First-principles data

1. Fe5ZnO8 [F-43m, No. 216]: GGA-PBEsol (remark: not the ground state) magnetization M 0.6 Bohr magnetons per atom [experimental value: Zn0.5Fe2.5O4 (alloy, spinel, Fd-3m): saturation moment per atom 0.829 μB]
2. CoNi3Si8 [Cmmm], neutral Ni vacancy (site 1 of 2), 24-atom cell: GGA-PBE mean outward relaxation of the nearest neighbours around the defect -0.087 Å, maximum host-atom displacement 0.113 Å
3. Co2AsI [P-6m2, No. 187], (11-20) face, film 10.8 angstroms in thickness: r2SCAN meta-GGA (remark: doubtful: it includes the strain energy of another functional's geometry) surface formation energy 0.4 J/m²
4. InAl3N4 [Cm, No. 8], neutral aluminum-site vacancy (site 2 of 3), periodic cell with 32 atoms: GGA-PBE (remark: doubtful: the moment doesn't fit the electron count, so bands are partly filled on this k-mesh) total spin moment m_s of the cell 2.812 μB, largest local magnetic moment (spin contribution) 0.650 μB
5. cristobalite-type BAsO4, (100) face, film 9.0 angstroms in thickness: GGA-PBEsol mean nearest-neighbour (NN) spacing 1.511 Å, film thickness (nucleus to nucleus) 8.207 Å, shortest interatomic distance 1.437 Å
6. In2Ga [Fmmm, No. 69], (010) face, film 7.2 angstroms in thickness: PW91 E_vac − E_F 3.9 eV
7. Hf2TiNbN4 [Pmn21, No. 31], substitutional sodium impurity at the hafnium site (site 2 of 2), x_Na = 25%: RPBE mean density of states in a window of roughly ±0.4 eV centred on E_F 0.273 states/eV per atom
8. InGaBAs3 [P3m1, No. 156], (11-20) face, film 7.8 angstroms in thickness: GGA-PBEsol surface formation energy 0.3 J/m²
9. MgDy [Pm-3m, No. 221]: GGA-PBEsol ΔH_f 0.1 eV per atom
10. RuPt4 [Immm, No. 71], (001) face, film 13.8 angstroms in thickness: GGA-PBEsol E_vac − E_F 5.0 eV
11. Ga2AlAsSb2 [P3m1], Si substituting for Al, 1 in 4: MS2 (remark: doubtful: it includes the strain energy of another functional's geometry) energy of substitution 1.4 eV
12. SrH2, (111) film, about 10 Å thick, with Cl for the outermost H: RPBE ionization potential 6.5 eV
13. Na2SnO3 [C2/c, No. 15]: WC calculated band-gap energy 2.6 eV [experimental value: band gap 4.2 eV (powder, diffuse reflectance at room temperature)]
14. MoReS4 [P-1, No. 2], substitutional phosphorus impurity at the sulfur site (site 3 of 4), sublattice concentration 1/16: PBE+D3(BJ) mean density of states in a window of roughly ±0.4 eV centred on E_F 0.364 states/eV per atom
15. Ga3NPAs [P3m1, No. 156], substitutional germanium impurity at the phosphorus site, sublattice concentration 1/4: DFT-LDA length of lattice vector a 3.647 Å, lattice constant c 9.150 Å, average distance from the dopant site to its 4 nearest neighbors 2.346 Å, relative change in mean atomic volume 0.732 %
16. CaC2-type SrC2: GGA-PBE length of lattice vector a 4.118 Å, lattice constant c 6.806 Å [experimental value: a = 4.11, c = 6.68 Å (tetragonal)]
17. Ni2TlS2 [I4/mmm, No. 139], (101) face, film 3.6 angstroms in thickness: DFT-LDA E_vac − E_F 4.7 eV
18. wurtzite H4NF, substitutional carbon impurity at the nitrogen site, sublattice concentration 1/6: PBEsol0 (remark: doubtful) calculated widest gap in the density of states around E_F 4.362 eV
19. Ga2AlP3 [P3m1, No. 156], neutral aluminum antisite on the gallium site (site 1 of 2), 54-atom host supercell, chemical potentials taken from the elemental phases: PET-MAD-S 1.6 (machine-learned potential) defect formation energy -0.4 eV
20. Bi2ScSbSe2Te4 [Pm, No. 6], 2D form, 1-layer slab: PBE+D3(BJ) mean nearest-neighbour (NN) spacing 2.890 Å, out-of-plane distance between the outermost atoms 7.284 Å, length of lattice vector a 4.168 Å, cell length b 7.288 Å
21. Ca2Mg3In [R-3m, No. 166]: GGA-PBEsol mean density of states in a window of roughly ±0.4 eV centred on E_F 0.614 states/eV per atom
22. CuO [P42/mmc, No. 131], neutral oxygen self-interstitial, supercell of 32 atoms, under copper-rich conditions: GGA-PBE defect formation energy 3.0 eV
23. BiSbSe3, 2D form: LAK m_e* 0.15 mₑ
24. KSrCO3F [Amm2, No. 38], ε_biaxial = +2%, strain plane (11-20): HSE03 calculated widest gap in the density of states around E_F 5.414 eV, calculated energy gap between occupied and unoccupied states 5.414 eV [experimental value: unstrained KSrCO3F (P-6m2): optical gap 6.36 eV (single crystal, UV transmission cut-off wavelength)]
25. CuTe, neutral copper-site vacancy in a sheet, periodic cell with 32 atoms: GGA-PBE mean density of states in a window of roughly ±0.4 eV centred on E_F 0.429 states/eV per atom
26. Ti2CoNiSi8 [Cmmm, No. 65], neutral titanium-site vacancy, 24-atom host supercell, chemical potentials taken from the elemental phases: GGA-PBEsol (remark: doubtful: it includes the strain energy of another functional's geometry) defect formation energy 4.2 eV
27. Al2PAs [Cm, No. 8], (010) face, film 4.0 angstroms in thickness: r2SCAN meta-GGA E_vac − E_CBM 3.7 eV
28. KNa2SbS4 [I-42m]: r²SCAN+D3(BJ) orientationally averaged effective hole mass (harmonic average) 1.131 mₑ
29. CdHg4Te5 [Cm], Sb substituting for Te (site 4 of 5), 1 in 15: PET-OMAD-S (machine-learned potential) energy of substitution 0.8 eV
30. WMo3S6Se2 [Cm]: PBE0 calculated widest gap in the density of states around E_F 2.041 eV, calculated energy gap between occupied and unoccupied states 2.041 eV
31. diamond-cubic Ge [Fd-3m, No. 227], neutral single vacancy, 32-atom host supercell, chemical potentials taken from the elemental phases: GGA-PBEsol defect formation energy 2.5 eV [experimental value: Ge (Fd-3m): vacancy formation energy 2.01 eV]
32. InCu3O2 [R-3m, No. 166], (0001) face, film 13.0 angstroms in thickness: PBE+D3 calculated band-gap energy 0.3 eV